Simulation summary

Experiment gives ThSiO4 (I41/amd) a volume of 13.39 Å³/atom (diffraction). Calculations on ThSiO4 [I41/a] with r²SCAN yield a volume of 12.1 A^3/atom.

With r²SCAN, we obtain for KNi₂P₄ [I4/mmm] a volume of 17.0 A^3/atom.

With r²SCAN, we obtain for Ba₃SbN [Cmcm] a volume of 36.0 A^3/atom.

Calculations on Cs₄MgGa₂As₄ [I222] with HSE06+D3 yield a volume of 29.8 A^3/atom.

With r²SCAN, we obtain for Zr4Ir4As4H [Pm] (no spin) a volume of 15.6 A^3/atom.

Calculations on Ca₂Pd₆B [Fm3̄m] with GGA-PBEsol yield a volume of 15.5 A^3/atom.

Calculations on Ba₃BiO₅ [Pmn2₁] with r²SCAN+rVV10 yield a volume of 18.7 A^3/atom.

With r²SCAN+U, we obtain for HoMn₂O₄ [P2/m] a volume of 12.7 A^3/atom.